Task: estimate the PET-OMat-S (machine-learned potential) result for tetragonal CsRbNiH4 (No. 119).
Answer: energy of formation -0.2 eV per atom

Task: estimate the r2SCAN result for monoclinic Nb2Ni2Zn3 (No. 12).
Answer: mean distance from the Nb site to its 12 nearest neighbours 2.794 Å

Q: What does r2SCAN give for tetragonal CrSi2 (No. 123) (remark: not the ground state)?
A: The volume is 14 Å³ per atom.
In experiments on CrSi2 (P6422), the volume is 12.02 Å³/atom (diffraction).

Task: estimate the AM05 result for NaCl-type CrC (-3% biaxial strain in the (001) plane).
Answer: net moment 0.0 μB per atom

Task: estimate the EAM (force field) result for tetragonal CoPt3Al12 (No. 123).
Answer: bulk modulus 134 GPa

Task: estimate the HSE06 result for triclinic Pb3AsO4F3 (No. 1).
Answer: calculated smallest direct gap 4.987 eV

Q: What does r2SCAN give for tetragonal Cs2HfBr5I (No. 107) (+1% biaxial strain in the (110) plane)?
A: The calculated smallest direct gap is 3.153 eV.

Q: What does WC give for rhombohedral MoSbF6 (No. 148)?
A: The largest spin moment on one atom is 1.683 μB.